- BaSrAu4Ag2Zn4 (C2/m, monoclinic): HSE06 volume 22 Å³ per atom
- LaZrSi3 (P63/mmc): r²SCAN volume 21 Å³ per atom
- BeO (Pm-3n), at 15 GPa: r²SCAN volume 8 Å³ per atom [lab value: BeO (P63mc) at ambient pressure: volume 6.90 Å³/atom (diffraction)]
- La2GaNiB2N2 (P-4m2, tetragonal): MS0 volume 14 Å³ per atom
- LaAgMo2O8 (I-4), at 10 GPa: r²SCAN volume 13 Å³ per atom
- LiNaAl2S4 (I-4, tetragonal): r²SCAN volume 21 Å³ per atom
- BeCdSeTe (Pmm2, orthorhombic), +1% equibiaxial strain in (100): optPBE-vdW volume 27 Å³ per atom
- Cu3PS4 (Pmn21, orthorhombic), -1% equibiaxial strain in (010): PET-OMAD-S (machine-learned potential) volume 17 Å³ per atom [lab value: unstrained Cu3PS4 (Pmn21): volume 17.52 Å³/atom (diffraction)]
- Ta2Ru (P4/mmm, tetragonal): r²SCAN volume 16 Å³ per atom
- BeSnSSe (P3m1): r²SCAN (remark: doubtful: it relaxed to a cell whose proportions differ from the given one's by over 8%) volume 27 Å³ per atom
- Mg2ScWS5O (P1, triclinic): r2SCAN+D3(BJ)-ATM volume 18 Å³ per atom
- low-pressure Mg3BN3: HSE06 volume 12 Å³ per atom [lab value: volume 12.46 Å³/atom (diffraction)]
- Mn2ZnGaGe2 (Cmcm, orthorhombic): HSE12s (remark: doubtful) volume 18 Å³ per atom
- Tl2Ga2SSe3 (R3m, rhombohedral): BEEF-vdW volume 30 Å³ per atom
- Ge7Si (R3m): r2SCANh+SOC volume 22 Å³ per atom
- HfZr3C (Pm-3m, cubic): MACE-MPA-0 (machine-learned potential) volume 20 Å³ per atom
- SrCaPt2Ge2Si4 (Amm2, orthorhombic): HSE06 volume 19 Å³ per atom
- CaCu2SiSe4 (I-42m, tetragonal): MACE-MPA-0 (machine-learned potential) volume 23 Å³ per atom
- BaWAs3 (C2/m, monoclinic), 3 GPa: r²SCAN volume 27 Å³ per atom
- RbAu2SbSe4 (I222), at 1.5 GPa: PBEsol volume 28 Å³ per atom
- Zr2TaN3 (Immm, orthorhombic): r²SCAN volume 12 Å³ per atom
- MgRh2Ga (Fm-3m, cubic): vdW-DF-C09 volume 14 Å³ per atom
- Cr3Co6In2Ga (Immm, orthorhombic): SevenNet-0 (machine-learned potential) volume 13 Å³ per atom
- CuAlSe2 (Pm, monoclinic), 0.5 GPa: HSE06+D3(BJ) volume 20 Å³ per atom [lab value: CuAlSe2 (I-42d) at ambient pressure: volume 21.54 Å³/atom (diffraction)]